Computed values

Experimentally, ZrO2 (Pca21) has a volume of 11.28 Å³/atom (diffraction). Calculations on ferroelectric orthorhombic zirconia with rigid-ion Morse (force field) yield a volume of 11 Å³/atom.

With WC, we obtain for Zr replacing Hf in hafnium titanium niobium nitride HfTi2NbN4 [C2/m] (Zr doping level: 25%) (remark: doubtful: a reported test of magnetic order or of stability may not show what is said of it) an average DOS within approximately ±0.4 eV of the Fermi level of 0.383 states/eV per atom.

Measurements on Co (hcp, P63/mmc) find a work function of 5.1 eV ((0001) face, 300 K, photoemission). Calculations on the (0001) surface of dhcp Co [P63/mmc] (4.0 Å film) with PBEsol yield a vacuum work function of 5.1 eV.

With LDA, we obtain for the palladium tin lead germanide Pd4SnPbGe2 [Cc] a volume of 17 Å³/atom.

Measurements on Pb0.5Sr0.5TiO3 (alloy) find an optical gap of 3.55 eV (film). With PBE, we obtain for Nb replacing Ti in strontium lead titanium oxide SrPbTi2O6 [I4mm] (sublattice concentration 1/6) a calculated largest E_g near the Fermi energy of 1.964 eV and a calculated gap between the highest occupied and lowest unoccupied levels of 0.000 eV.

With PBEsol, we obtain for the (0 0 1) facet of β-antimony trioxide (8.1 Å slab) an E_vac − E_VBM of 5.8 eV.

With PBE, we obtain for the (001) surface of Nb2MnSi6 [C222] (6.5 Å film) a vacuum work function of 3.8 eV.

Calculations on Ti replacing Zr in zirconium silicon sulfide [P4/nmm] (biaxial ε_∥ = -2.4% on (001), doping level 1/8) with LDA (remark: doubtful: it includes the strain energy of another functional's geometry) yield an energy of substitution of 0.8 eV.

Calculations on the (11-20) surface of RuNi [R-3m] (6.6 Å film) with PBE yield an E_surf of 2.5 J/m^2.

With PW91, we obtain for the tantalum tungsten silicide TaWSi4 [Cmmm] a calculated electronic band gap of 0.0 eV.

Calculations on ScNbAlGaSb2 [Cm] with PBEsol yield a mean Ga–neighbor distance (6 nearest neighbors) of 2.811 Å and a mean Al–neighbor distance (6 nearest neighbors) of 2.813 Å.

Experiment gives InP (F-43m) a surface energy of 0.86 J/m² ((110) face, fracture surface energy). Calculations on the (11-20) surface of wurtzite InP [P63mc] (8.4 Å film) with MACE-MPA-0+D3(BJ) (machine-learned potential) yield an E_surf of 0.7 J/m^2.

Calculations on TaNbMo2O8 [P-1] with PBE yield a volume of 11 Å³/atom.

With PBE+D3(BJ), we obtain for neutral O in an interstitial position in zirconium ditelluride [P-3m1] (supercell of 27 atoms) an average DOS within approximately ±0.4 eV of the Fermi level of 0.331 states/eV per atom.

Calculations on the (1 0 0) facet of Cd3Hg2SeTe4 [I-4m2] (4.6 Å slab) with PBE yield an E_vac − E_VBM of 5.2 eV.

Calculations on the (100) surface of Si2CN4 [Aea2] (5.5 Å film) with PBE yield a ⟨d_NN⟩ of 1.468 Å, a film thickness (nucleus to nucleus) of 4.210 Å and a shortest interatomic distance of 1.202 Å.

Calculations on the lithium thallium germanide LiTlGe [P6_3mc] with PBEsol yield an a of 4.492 Å, a c-axis length of 7.401 Å, a volumetric mass density of 7.292 g/cm3, a ⟨d_NN⟩ of 2.774 Å and a shortest interatomic distance of 2.747 Å.

Calculations on the (1 0 0) facet of La-Cu-Sn compound LaCu2Sn2 [P4/nmm] (6.8 Å slab) with PBE yield a ⟨d_NN⟩ of 2.762 Å, a film thickness (nucleus to nucleus) of 5.071 Å and a shortest interatomic distance of 2.565 Å.

Calculations on a sheet of GeSb2Te4 [R3m] (1 layer) with rVV10 (remark: doubtful) yield an E_vac − E_VBM of 5.3 eV.

With PBE, we obtain for the (11-20) facet of zirconium niobium carbide Zr3NbC4 [R-3m] (6.6 Å slab) a ⟨d_NN⟩ of 2.146 Å, a film thickness (nucleus to nucleus) of 4.764 Å and a shortest interatomic distance of 2.056 Å.

With PBEsol, we obtain for the (1 1 0) facet of osmium cobalt antimonide OsCoSb4 [P2/m] (11.3 Å slab) a vacuum work function of 4.6 eV.

Calculations on the (0 1 0) facet of lutetium tantalate [Pc] (5.0 Å slab) with revPBE yield a calculated E_g (direct) of 4.136 eV.

With PBE+D3, we obtain for a nanosheet of Sb2SeTe2 [R3m] (N = 3 layers) (remark: doubtful) an E_vac − E_VBM of 4.2 eV.

With PBEsol, we obtain for In4AlP4Sb [I-4] a compression modulus of 65 GPa.